Calculated properties

Li2BeO2 (Iba2), compare: structure by LDA => LDA equilibrium volume 7.33 A^3/atom, LDA formation energy -2.460 eV/atom
BaPbTi2O6 (I4mm) by r2SCAN => enthalpy of formation -2.97 eV/atom
KNbS$_{2}$ (#194) by r2SCAN => magnetic moment per atom 0.00 Bohr magnetons per atom
Na$_{4}$TeO$_{5}$ (#2) by PBE => volume per atom 12.8 A^3/atom [observed: volume = 11.88 Å³/atom (diffraction)]
Al$_{3}$PSe$_{3}$ (#20) by r2SCAN => magnetic moment per atom 0.00 Bohr magnetons per atom
Ba2YO2(AsO4) (Amm2) by HSE06 => magnetic moment per atom 0.00 Bohr magnetons per atom
KSnCl3 (P213) by r2SCAN+rVV10 => enthalpy of formation -1.62 eV/atom
Gd$_{3}$Si$_{2}$H$_{4}$ (#65) by r2SCAN => maximum on-site magnetic moment 6.94 μ_B, magnetization 0.00 T, magnitude of the spin polarization at the Fermi level 0.0 %, energy by which FM order is favored over the best competing order -9 meV per magnetic atom
DyGaSb$_{2}$ (#63) by r2SCAN => theoretical density 7.54 g/cm3, E$_{hull}$ (compound itself excluded from the hull) 116 meV/atom, N(E$_{F}$) 0.21 per eV per atom
BaFe2OS2 (Pmmn) by HSE06 => calculated smallest valence-to-conduction band separation at the same k-point 2.96 eV
Na$_{3}$MnI$_{2}$Cl$_{3}$ (#10) by r2SCAN+U (remark: the magnetic order is undecided) => magnetic moment per atom 0.56 Bohr magnetons per atom
NiO (P-3m1), transition: Néel by r2SCAN linear response => Curie-Weiss temperature from linear response -472 K, spin-wave bandwidth (linear response) 179 meV, linear-response magnon speed 56.1 km/s [observed: NiO (Fm-3m): highest magnon energy = 117 meV (roughly, at 78 K, by inelastic neutron scattering, on a crystal with four domains); NiO (NaCl type, Fm-3m): Curie-Weiss temperature = -1300 K]
CsLiCdS$_{2}$ (#119) by HSE06 => magnetic moment per atom 0.00 Bohr magnetons per atom
BP$_{3}$N$_{6}$ (#9), spin-unpolarized by PBE => volume per atom 9.7 A^3/atom
Fe$_{6}$Rh$_{2}$N (#139) by r2SCAN => maximum on-site magnetic moment 3.13 μ_B, magnetization 1.99 T, magnitude of the spin polarization at the Fermi level 40 %, energy by which FM order is favored over the best competing order 118 meV per magnetic atom
Eu$_{2}$O$_{3}$ (#167) by r2SCAN => theoretical density 7.53 g/cm3, E$_{hull}$ (compound itself excluded from the hull) 78 meV/atom, cohesive energy per atom 5.64 eV/atom [observed: Eu2O3 (Ia-3): density = 7.29 g/cm³; Eu2O3 (monoclinic, C2/m): cohesive energy = 5.69 eV per atom (atomization enthalpy at 298 K, thermochemical cycle)]